Simulation summary

compound & symmetry & system & theory & result & observed \\
\hline
orthorhombic ordered Sc$_{4}$As$_{0.5}$P$_{0.5}$Bi$_{3}$ & Immm, orthorhombic & -1% equibiaxial strain in (100) & DFT-r2SCAN & longest distance from Bi to its first shell of neighbours 3.073 Å; strain normal to the (100) plane 0.750 % & - \\
tetragonal BaTiO$_{3}$ & - & - & SOGGA & volume 12.5 Å³/atom & volume 12.85 Å³/atom (diffraction) \\
cubic TaW$_{2}$Cu & Fm-3m, cubic & - & DFT-PBEsol & lowest optical phonon at the zone centre (negative if imaginary) 87.28 cm⁻¹ & - \\
MgAlInSiO6 & R3 & - & MACE-MPA-0 (machine-learned potential) & shear modulus (Hill average) 95.67 GPa; Young's modulus (Hill average) 242.9 GPa; elastic constant C11 353.6 GPa; elastic constant C12 132.0 GPa; elastic constant C13 81.39 GPa; elastic constant C33 297.7 GPa & - \\